| Formula | Symmetry | Case | expt. | Method | Mean atomic volume [Å^3/atom] |
|---|---|---|---|---|---|
| CuGeOS | P4/nmm | - | - | r2SCAN+rVV10 | 17.7 |
| CrB-type MnB | - | +3% biaxial strain in the (001) plane | unstrained MnB (Pnma): volume 8.58 Å³/atom (diffraction) | PET-OMat-S (machine-learned potential) | 8.6 |
| ScGaO3 | R-3 | - | - | GGA-PBEsol | 10.8 |
| SrCuGe3 | I4mm | - | - | BEEF-vdW | 21.0 |
| LaPt2Ge2 | I4/mmm | - | - | PET-OMat-S (machine-learned potential) | 20.0 |
| AgAuCdSiSe4 | I-4 | - | - | PBE0 | 25.5 |
| Hf4MgN2O | P-6m2 | - | - | r²SCAN | 14.4 |
| Nb3MoAs6 | Cm | at 9 GPa | - | PET-OMAD-S (machine-learned potential) | 16.8 |